Calculated properties

r2SCAN predicts that hexagonal Co3Ni4B3 (P63mc) has a computed band gap of 0.00 eV. r2SCAN gives triclinic V5O6 (P-1) a computed band gap of 0.28 eV. HSE06 predicts that trigonal Ge2Sb2S5 (P-3m1) has a computed band gap of 0.00 eV. G0W0 with spin-orbit coupling predicts that Ge5Si3O16 (P3121) has a computed band gap of 7.72 eV. HSE06 gives monoclinic Cu2CrO5 (C2/c) a computed band gap of 2.46 eV. r²SCAN+U+rVV10 predicts that triclinic NiNbF8 (P-1) has a computed band gap of 1.26 eV. r²SCAN+U predicts that orthorhombic La2NiO5 (Cccm) has a computed band gap of 0.00 eV. r²SCAN+rVV10 gives monoclinic BiCrBPTe6 (P21) a computed band gap of 0.00 eV. HSE06 gives tetragonal TiTcO4 (I41md) a computed band gap of 1.73 eV. HSE06 predicts that monoclinic PbSn6GeS8 (Cm) has a computed band gap of 1.15 eV. HSE06 gives CoBr2 (I-42d) a computed band gap of 3.93 eV. Experimentally, CoBr2 (P-3m1) has a band gap of 3.0 eV (film, 1 layer, scanning tunnelling spectroscopy). r²SCANh gives monoclinic HgTa4O11 (C2/c) a computed band gap of 4.34 eV. HSE06 gives monoclinic TaVO3F4 (Pm) a computed band gap of 3.38 eV. HSE06 predicts that monoclinic dibismuth triselenide (Bi2Se3) (P21/m) has a computed band gap of 1.35 eV. Experimentally, Bi2Se3 (R-3m) has a band gap of 0.3 eV (298 K). HSE06 predicts that tetragonal NbBO4 (I41/a) has a computed band gap of 4.00 eV. r2SCAN gives orthorhombic AgPdNbO4 (Imma) a computed band gap of 0.09 eV.